Calculated properties

## InSc3N4 (I4/mmm)
GW (G0W0 from PBE) results
calculated min. direct gap: 1.739 eV

## LiNaSe (P4/nmm)
rMS-RPBEl results
harmonic mean of the directional hole effective masses: 0.686 mₑ

## L12 Pt3Mn (Pm-3m)
HSE12s results
cell volume per atom: 15.1 Å³/atom
experimental value: volume 14.80 Å³/atom (diffraction)

## Ta2Mo (P-3m1)
rev-vdW-DF2 results
DOS within ~0.2 eV of EF: 0.949 states/eV per atom

## NbTaLu2Se8 (P2)
BEEF-vdW results
remark: doubtful
me*: 1.26 mₑ

## Cu4InEr (F-43m), in the ErAuCu4 lattice
WC results
calculated electronic band gap: 0.00 eV

## HgHfS2 (P3m1)
DFT (LDA) results
remark: doubtful: it includes the strain energy of another functional's geometry
ΔHf: -1.18 eV/atom

## MoYRa2O6 (Fm-3m), (001)-plane biaxial strain: -0.75%
hybrid DFT (HSE06) results
DOS within ~0.2 eV of EF: 0.317 states/eV per atom
strain-induced change in total energy: 1.686 meV/atom
mean in-plane normal stress in the tension-positive convention: -2.441 GPa

## GaAlNaLiS4 (I-4)
DFT (PBEsol) results
speed of sound (shear waves, polycrystal): 2.458 km s⁻¹
elastic Debye temperature θD: 296.4 K

## Al4TeS3 (Cm)
rVV10 results
ΔHf: -0.82 eV/atom

## Sn2Ge9Pb (P3m1)
SevenNet-0 (machine-learned potential) results
ΔHf: 0.08 eV/atom

## MgTiRuIr (F-43m), -2% biaxial strain in the (111) plane
PBEsol+DMFT results
maximum long-time d-shell magnetic moment in the paramagnetic phase: 0.078 μ_B
maximum equal-time d-shell moment: 1.547 μ_B
m*/m_band: 1.092

## CaSr2BaTe4 (P2/m), (100)-plane biaxial strain: +0.5%
DFT (r2SCAN) results
strain-induced change in total energy: 0.345 meV/atom
mean in-plane normal stress in the tension-positive convention: 0.289 GPa

## MgZnS2 (P-4m2), +1% biaxial strain in the (001) plane
hybrid DFT (HSE06) results
calculated min. direct gap: 3.629 eV

## Al4In2P3As3 (P3m1), (0001)-plane biaxial strain: -1%
DFT (PBEsol) results
cell volume per atom: 22.9 Å³/atom

## Zr4SiGe (I422)
MACE-MPA-0 (machine-learned potential) results
cell volume per atom: 19.8 Å³/atom

## Ta4AuC2P (P-6m2)
DFT (r2SCAN) results
electron-phonon resistivity at 300 K: 31.5 micro-ohm cm

## TaKO3 (Pm-3m), uniaxial strain ∥ [001]: +1.2%
SevenNet-l3i5 (machine-learned potential) results
strain-induced change in total energy: 2.193 meV/atom
uniaxial normal stress (compression negative): 4.404 GPa

## BiAlZnTe (R3m)
DFT (PBEsol) results
remark: without LO-TO splitting
top zone-centre optical mode: 301 1/cm

## Mg5HgO6 (C2/m)
DFT (PBEsol) results
remark: without LO-TO splitting
top zone-centre optical mode: 565 1/cm

## Ca2RhCuGa (Imm2), at 1.5 GPa
DFT (PBEsol) results
cell volume per atom: 19.6 Å³/atom

## SnGeSi4 (P3m1)
hybrid DFT (HSE06) results
me*: 0.27 mₑ

## La2Ru2GeSi (P4mm), at 2 GPa
DFT (r2SCAN) results
(V − V0)/V0: -2.743 %

## PbGaAlSe4 (P4/nbm)
DFT (PBEsol) results
elastic Debye temperature θD: 211.8 K